Benchmark for MnPS3 (C2/m)

### Lattice thermal conductivity at 300 K
| source | value | notes |
|---|---|---|
| experiment | 6.3 W/(m K) | thermal conductivity, single crystal, in the basal plane, 300 K, time-resolved magneto-optical Kerr effect |
| experiment | 1.1 W/(m K) | thermal conductivity, single crystal, along c, 300 K, time-resolved magneto-optical Kerr effect |
| r²SCAN+rVV10 | 5 W/(m K) | calculated |

### Highest zone-center phonon (calculated without LO-TO splitting)
| source | value | notes |
|---|---|---|
| experiment | 581 cm⁻¹ | monoclinic layered, single crystal, 300 K, Raman scattering |
| experiment | 580.2 cm⁻¹ | monoclinic layered, single crystal, 300 K, Raman |
| PBEsol+U | 558 cm⁻¹ | calculated |
| r²SCAN+rVV10 | 568 cm⁻¹ | calculated |

### Band gap
| source | value | notes |
|---|---|---|
| experiment | 3.0 eV | - |
| rev-vdW-DF2 | 0.93 eV | calculated |
| GW (G₀W₀@r²SCAN) | 3.12 eV | calculated |
| DFT-r2SCAN | 1.73 eV | calculated |
| PBE+U | 2.48 eV | calculated |
| r²SCANh, on the r²SCAN+rVV10 structure | 2.79 eV | calculated |
| DFT-PBEsol | 0.92 eV | calculated |
| PBE0 | 3.48 eV | calculated |
| DFT (LDA) | 0.76 eV | calculated |
| DFT-PBE | 1.01 eV | calculated |
| MS2 | 1.61 eV | calculated |
| mBJ | 1.84 eV | calculated |
| HLE17, on the r²SCAN+rVV10 structure | 2.30 eV | calculated |
| r²SCAN0 | 3.76 eV | calculated |
| G₀W₀@r²SCAN+U with spin-orbit coupling, on the r²SCAN+rVV10 structure | 3.57 eV | calculated |